## NaYbS2 (R-3m)
r2SCAN+rVV10 results
formation energy: -1.93 eV/atom

## La3Re2O9 (P-1)
DFT (r2SCAN) results
formation energy: -2.90 eV/atom

## Cd24Be7SnSe32 (P-43m)
DFT (PBEsol) results
formation energy: -0.57 eV/atom

## Ca23CrHf4O32 (P2/m)
r2SCAN0 results
formation energy: -3.31 eV/atom

## Hf5Si4 (P4_12_12)
OFR2 results
formation energy: -0.79 eV/atom

## Cu2CdSnTe3Se (Cm)
DFT (r2SCAN) results
formation energy: -0.31 eV/atom

## AgHgO2 (C2/m)
DFT (r2SCAN) results
formation energy: -0.26 eV/atom

## pseudocubic Si3P4 (P-43m)
DFT (r2SCAN) results
formation energy: -0.14 eV/atom

## delafossite PrCuO2
DFT (r2SCAN) results
formation energy: -2.40 eV/atom

## Ba7Sr8MoO16 (C2/m)
DFT (r2SCAN) results
formation energy: -2.69 eV/atom

## Zr5Co4Ni (C2/m)
DFT (r2SCAN) results
formation energy: -0.27 eV/atom

## ZrCoSi (Pnma)
DFT (r2SCAN) results
formation energy: -0.81 eV/atom

## Mn3As (Cmcm)
DFT (r2SCAN) results
formation energy: -0.28 eV/atom

## ZnWF6 (R-3)
DFT (r2SCAN) results
formation energy: -2.58 eV/atom

## Al15Si8BiSe8 (C2)
r2SCANh results
formation energy: -0.34 eV/atom

## Sc3ZrN4 (Pm-3m)
DFT (r2SCAN) results
formation energy: -2.17 eV/atom

## ZrFeGe2 (Pbam)
DFT (r2SCAN) results
formation energy: -0.48 eV/atom

## PaB12 (Fm-3m)
r2SCAN+rVV10 results
formation energy: -0.31 eV/atom

## Lu24Cu23TiO72 (P-1)
r2SCAN+U results
formation energy: -2.32 eV/atom

## TiSe5 (Cmcm)
rev-vdW-DF2 results
formation energy: -0.58 eV/atom

## BaCa2V2O8 (P-3)
r2SCAN+U results
formation energy: -2.95 eV/atom

## SrSmAlO4 (Cmcm)
DFT (r2SCAN) results
formation energy: -3.44 eV/atom

## CdSO3 (P21/c)
DFT (r2SCAN) results
formation energy: -1.35 eV/atom

## alpha2-Ti3Al, NM calculation
DFT (r2SCAN) results
formation energy: -0.30 eV/atom
experimental value: Ti3Al (P63/mmc): formation enthalpy -96 kJ/mol, or -0.25 eV/atom